HSE06 run on NaSbS2 in Cc finished: theoretical least direct gap = 1.73 eV; vs experiment: NaSbS2 (alloy, Fm-3m): smallest direct gap = 2.0 eV (film, optical absorption)
r2SCAN run on low-temperature monoclinic BaBiO3 in P21/c finished: theoretical least direct gap = 1.29 eV
HSEsol run on tetragonal Ba1 K2 S4 Si1 in I-42m finished: theoretical least direct gap = 4.09 eV, density = 2.96 g/cm³
r2SCANh run on CuPdF4 in Cc finished: theoretical least direct gap = 2.39 eV, density = 5.41 g/cm³
r2SCAN run on NaLaVO4 in P4/nmm finished: theoretical least direct gap = 0.97 eV
r2SCAN+U run on orthorhombic Cl4 Mn1 Na2 in Pbam finished: theoretical least direct gap = 4.45 eV
HSE06 run on tetragonal B1 Cu1 S2 in P-4m2 finished: theoretical least direct gap = 1.88 eV; vs experiment: B1 Cu1 S2 (I-42d): band gap = 3.61 eV (powder, UV-Vis diffuse reflectance)
HSE06 run on anti-PbCl2-type Cs2Se finished: theoretical least direct gap = 2.92 eV
HSE06 run on trigonal Cd1 O6 Sn1 Te1 in P312 finished: theoretical least direct gap = 3.72 eV
r2SCAN+U run on trigonal As1 Bi1 Co1 O6 in P312 finished: theoretical least direct gap = 0.98 eV
r2SCAN+rVV10 run on orthorhombic Cd3 Se4 Tl2 in Pnma finished: theoretical least direct gap = 1.55 eV
HSE06 run on tetragonal Nb1 O5 V1 in P4/n finished: theoretical least direct gap = 3.29 eV